First-principles data

| Compound | Space group | System | measured | Method | Remark | Result |
|---|---|---|---|---|---|---|
| YScAlN$_3$ | No. 156 | Zn at the Al position (Zn$_{\mathrm{Al}}$), substitution level 1/4 | - | mBJ | - | net magnetic moment of the simulation cell (spin only) 0.998 μ_B; largest atomic spin magnetic moment 0.126 μ_B |
| shandite-type Co$_3$Sn$_2$S$_2$ | - | neutral Co on the Sn site (Co$_{\mathrm{Sn}}$) (6-fold site), supercell of 28 atoms | - | GGA-PBEsol | doubtful: the moment doesn't fit the electron count, so bands are partly filled on this k-mesh | net magnetic moment of the simulation cell (spin only) 3.968 μ_B; largest atomic spin magnetic moment 2.088 μ_B |
| Ag2NiSn | P4/nmm | (100) surface, 8.4 Å film | - | LDA | - | work function Φ 4.7 eV |
| zinc-blende InSb | F-43m | (110) surface, 13.9 Å film | electron affinity = 4.59 eV (single crystal, (110) face, photoelectric threshold minus gap) | PBE+D3(BJ) | - | electron affinity (EA) 3.9 eV |
| MgGeN2 | R3m | neutral Ge interstitial, 28-atom cell, from the pure elements | - | MACE-MPA-0 (machine-learned potential) | - | ΔE$_f$ 3.7 eV |
| ordered In$_{0.5}$Al$_{0.5}$N | No. 156 | S at the N position (S$_{\mathrm{N}}$) (site 2 of 6), substitution level 1/18 | - | GGA-PBEsol | - | cell parameter a 3.340 angstrom; length of lattice vector c 16.62 angstrom; mean dopant–neighbour distance over the 4 closest atoms 2.326 angstrom; ΔV/V (per-atom volumes) 3.644 % |
| Ga6P3Sb2As | C2 | - | - | GGA-PBE | doubtful: the gap is so narrow that the bands may be inverted | electron effective mass 0.03 mₑ |
| pyrochlore lanthanum zirconate | - | - | formation enthalpy = -4102 kJ/mol (powder, 298 K, high-temperature oxide melt drop solution calorimetry) | r²SCAN | - | formation energy per atom -3.8 eV atom⁻¹ |
| monoclinic zirconium oxide(010) | No. 14 | film 10.5 angstroms in thickness | ZrO2 (monoclinic, P21/c): mean surface energy = 2.9 J/m² (surface enthalpy, hydrated surface, averaged over facets, calorimetry on nanoparticles) | optB88-vdW | doubtful: it includes the strain energy of another functional's geometry | surface energy per unit area 2.6 J/m^2 |
| Li$_2$Mg | No. 63 | Cd at the Mg position (Cd$_{\mathrm{Mg}}$), substitution level 1/12 | - | PBE+D3(BJ) | - | average DOS within approximately ±0.4 eV of the Fermi level 0.477 states/eV per atom |
| Ni$_3$Sn$_2$Bi$_2$(001) | No. 12 | film 10.5 angstroms in thickness | - | vdW-DF | - | average DOS within approximately ±0.2 eV of the Fermi level 0.523 states/eV per atom |
| cadmium tin arsenide (CdSnAs$_2$) | No. 166 | (11$\bar{2}$0) slab, film 7.9 angstroms in thickness | - | LDA | - | average DOS within approximately ±0.2 eV of the Fermi level 0.444 states/eV per atom |